Simulation summary

[PBEsol] ZrTaNbN3 in Amm2, +1.5% uniaxial strain along [100]: theoretical Eg = 0.00 eV
[GW (G0W0 from PBE)] hexagonal lithium peroxide, +1.5% (0001) biaxial strain: theoretical Eg = 5.35 eV; vs observed: unstrained LiO (P63/mmc): optical gap = 3.0 eV (powder, 295 K, UV/Vis diffuse reflectance)
[HSE06@PBE] yttrium orthoaluminate in Imma: theoretical Eg = 6.30 eV
[rev-vdW-DF2] GeBiSbS4 in R3m, on the lattice of GeBiSbSe4: theoretical Eg = 0.00 eV
[GW (G0W0 from PBEsol)] SnSiO₄ in Cmmm: theoretical Eg = 4.17 eV
[rSCAN] GeSi3O8 in Fmm2: theoretical Eg = 5.52 eV
[WC] LaYAl2O6 in I-42m: theoretical Eg = 3.60 eV
[SCAN] wurtzite zinc oxide: theoretical Eg = 1.08 eV; vs observed: band gap = 3.2 eV (300 K)
[r2SCANh] βII-lithium orthovanadate, biaxially strained by +1.5% in the (001) plane, cell otherwise fixed: theoretical Eg = 5.27 eV; vs observed: unstrained Li3VO4 (Pmn21): optical gap = 3.87 eV (single crystal, UV-visible transmission edge)
[GW (G0W0 from LDA)] AgCuO in Cmme (remark: doubtful: the step to a band edge, which was taken from another method's bands, may not hold here): theoretical Eg = 0.94 eV
[AM05] Ga₂SeS, 2D sheet: theoretical Eg = 2.34 eV
[r2SCAN] Al₂AsN in Cm, biaxially strained by +1% in the (010) plane, cell otherwise fixed: theoretical Eg = 0.00 eV
[WC] InAgNi in P6₃/mmc, cell parameters taken from NiCuIn: theoretical Eg = 0.00 eV
[PBE0@PBE] Ge₃SiO₈ in R-3, +1.6% uniaxial deformation along [1-100]: theoretical Eg = 3.89 eV
[PBE] CoVSi2 in P4/mmm: theoretical Eg = 0.00 eV
[AM05] iridium monosilicide in P2₁3, +0.5% uniaxial deformation along [001]: theoretical Eg = 0.00 eV
[PW91] PtSi in P213: theoretical Eg = 0.00 eV; vs observed: PtSi (B31, Pnma): band gap = 0 eV (a metal, no gap)
[PBE] strontium aluminum tantalate in P4/mmm, +1% uniaxial deformation along [100]: theoretical Eg = 1.11 eV
[PBE] Al₆CuIr in P-6m2, at 5 GPa: theoretical Eg = 0.00 eV
[r2SCAN] ZnPdTi₂ in P4/mmm, biaxially strained by -3% in the (001) plane, cell otherwise fixed: theoretical Eg = 0.00 eV
[HSE06] Sn₄LiNaO₆ in P-3m1: theoretical Eg = 0.00 eV
[B3LYP] Hf₂N₂O in Cmc2₁: theoretical Eg = 4.84 eV
[GW (G0W0 from PBEsol)] rock-salt lithium chloride in Fm-3m, +1.5% (110) biaxial strain: theoretical Eg = 8.81 eV; vs observed: unstrained LiCl (NaCl structure, Fm-3m): band gap = 9.4 eV
[WC] SrLi₄Se₂I₂ in P4/mmm: theoretical Eg = 2.01 eV